DFT results

Q: What does r2SCAN+rVV10 give for RbCoO2 (No. 122)?
A: The largest atomic moment is 2.53 μB, the magnetisation is 0.00 T and the lead of parallel spins over the best other order is -302 meV per magnetic atom.

Task: estimate the r²SCAN result for MnPtSi (No. 62).
Answer: largest atomic moment 3.68 μB, magnetisation 0.94 T, size of the spin polarisation at Fermi level 0.0 % and lead of parallel spins over the best other order 14 meV per magnetic atom
In experiments on it, the saturation moment per atom is 1 μB (orthorhombic TiNiSi-type, in a saturating field, 2 K, pulsed-field magnetisation up to 600 kOe).

Q: What does r2SCAN+U give for Lu3Cr2F15 (R-3m) (remark: the magnetic order is undecided)?
A: The largest atomic moment is 2.41 μB, the magnetisation is 0.00 T and the lead of parallel spins over the best other order is 0.0 meV per magnetic atom.

Q: What does r²SCAN give for Fe2TiO6 (No. 143)?
A: The largest atomic moment is 3.81 μB, the magnetisation is 0.00 T and the lead of parallel spins over the best other order is -73 meV per magnetic atom.